Simulation summary

With r²SCAN, we obtain for half-Heusler TiCoSb (space group F-43m, cubic) a longitudinal speed of sound of 5.94 km/s, a transverse speed of sound of 3.35 km/s and a Debye temperature of 433 K. Experiment gives TiCoSb (F-43m) a longitudinal speed of sound of 5.699 km/s, a transverse speed of sound of 3.23 km/s (half-Heusler, ceramic) and a Debye temperature of 417 K (half-Heusler, from elastic constants, sound velocity measurement).

With r2SCAN+D3, we obtain for bixbyite Y2O3 a longitudinal speed of sound of 6.89 km/s, a transverse speed of sound of 3.62 km/s and a Debye temperature of 490 K. In the lab, it shows a longitudinal speed of sound of 6.88 km/s (at room temperature, by a pulse-echo method, on a polycrystal), a transverse speed of sound of 3.609 km/s (cubic, polycrystal, 298 K, resonance) and a Debye temperature of 465 K (cubic, single crystal).

Calculations on rocksalt VN with vdW-DF-cx yield a longitudinal speed of sound of 9.44 km/s, a transverse speed of sound of 5.15 km/s and a Debye temperature of 829 K. Experiment gives it a Debye temperature of 420 K (B1, calorimetric, computed per mole of metal atoms, not per mole of all atoms, low-temperature specific heat).

Calculations on Ca3Al2Si3O12 garnet with vdW-DF3-opt2 yield a longitudinal speed of sound of 9.16 km/s, a transverse speed of sound of 5.36 km/s and a Debye temperature of 809 K. When it is measured, the longitudinal speed of sound is 9.31 km/s (grossular (garnet)), the transverse speed of sound is 5.43 km/s (grossular (garnet)) and the Debye temperature is 824 K (grossular garnet, 300 K).

Calculations on CrSb2 (space group Pnnm, orthorhombic) with PBE+U yield a longitudinal speed of sound of 3.72 km/s, a transverse speed of sound of 2.04 km/s and a Debye temperature of 229 K. Experiment gives it a Debye temperature of 290 K (marcasite/loellingite type, 90 K, calorimetric, maximum of the temperature-dependent Debye temperature).

With rev-vdW-DF2, we obtain for Ti3SiC2 (space group P63/mmc, hexagonal) a longitudinal speed of sound of 9.16 km/s, a transverse speed of sound of 5.62 km/s and a Debye temperature of 807 K. Experiment gives it a longitudinal speed of sound of 9.19 km/s (at room temperature, by resonant ultrasound spectroscopy, on a polycrystal), a transverse speed of sound of 5.61 km/s (polycrystal) and a Debye temperature of 608 K (312 MAX phase, diffraction).

With optB88-vdW, we obtain for tetradymite-type Sb2Te2Se (space group R-3m) a longitudinal speed of sound of 3.11 km/s, a transverse speed of sound of 1.80 km/s and a Debye temperature of 181 K.

With RPBE, we obtain for Cu3Au-type HfRh3 a longitudinal speed of sound of 5.21 km/s, a transverse speed of sound of 2.90 km/s and a Debye temperature of 382 K. In the lab, it shows a Debye temperature of 400 K (calorimetric, annealed 3 h at 1700 C).

With r2SCAN+U, we obtain for NaV2O4 (space group C2/c, monoclinic) a longitudinal speed of sound of 6.01 km/s, a transverse speed of sound of 3.24 km/s and a Debye temperature of 382 K.

With MS2, we obtain for V2CAs MAX phase a longitudinal speed of sound of 7.64 km/s, a transverse speed of sound of 4.41 km/s and a Debye temperature of 639 K. When it is measured, the Debye temperature is 444 K (211 MAX phase, calorimetric).

Calculations on Cs2CuCl4 (space group Pnma) with r2SCAN+D4 yield a longitudinal speed of sound of 2.53 km/s, a transverse speed of sound of 1.24 km/s and a Debye temperature of 128 K.

With optB88-vdW, we obtain for NaAlGe (space group P4/nmm, tetragonal) a longitudinal speed of sound of 4.56 km/s, a transverse speed of sound of 2.60 km/s and a Debye temperature of 308 K.

With r²SCAN, we obtain for YbIn3 (space group Pm-3m) a longitudinal speed of sound of 3.28 km/s, a transverse speed of sound of 1.93 km/s and a Debye temperature of 220 K.

With r²SCAN, we obtain for NaI (space group Fm-3m) a longitudinal speed of sound of 2.87 km/s, a transverse speed of sound of 1.66 km/s and a Debye temperature of 169 K. When NaI (Fm-3m) is measured, the longitudinal speed of sound is 2.731 km/s (NaCl structure, polycrystal, derived from elastic constants and density, VRH average), the transverse speed of sound is 1.518 km/s (NaCl structure, polycrystal, derived from elastic constants and density, VRH average) and the Debye temperature is 167.5 K (NaCl structure, 0 K, from elastic constants, low-temperature limit).

With GGA-PBEsol, we obtain for Gd3Ga5O12 garnet a longitudinal speed of sound of 6.20 km/s, a transverse speed of sound of 3.36 km/s and a Debye temperature of 490 K. In the lab, it shows a longitudinal speed of sound of 6.4 km/s (garnet, single crystal, 293 K, Hill average of single-crystal constants, adiabatic, ultrasonic pulse), a transverse speed of sound of 3.529 km/s (garnet, single crystal, 298 K, Hill average of single-crystal constants, adiabatic, ultrasonic pulse) and a Debye temperature of 515 K (garnet, from elastic constants).

Calculations on BaMn2As2 (space group I4/mmm, tetragonal) with RPBE yield a longitudinal speed of sound of 3.73 km/s, a transverse speed of sound of 2.16 km/s and a Debye temperature of 247 K. In experiments on BaMn2As2 (I4/mmm), the Debye temperature is 246 K (tetragonal ThCr2Si2-type, calorimetric, low-temperature heat capacity).

Calculations on Y3Fe5O12 (space group Ia-3d) with PBE+D3 yield a longitudinal speed of sound of 6.80 km/s, a transverse speed of sound of 3.58 km/s and a Debye temperature of 525 K. When it is measured, the longitudinal speed of sound is 7.2 km/s (garnet), the transverse speed of sound is 3.886 km/s (garnet, 293 K, Hill average of single-crystal elastic constants, ultrasonic pulse) and the Debye temperature is 562.4 K (garnet).

With RPBE, we obtain for fcc Ir a longitudinal speed of sound of 5.33 km/s, a transverse speed of sound of 3.13 km/s and a Debye temperature of 421 K. In experiments on it, the longitudinal speed of sound is 5.416 km/s (cubic, 0 K), the transverse speed of sound is 3050 m/s (fcc) and the Debye temperature is 420 K (calorimetric, limit T to 0 K).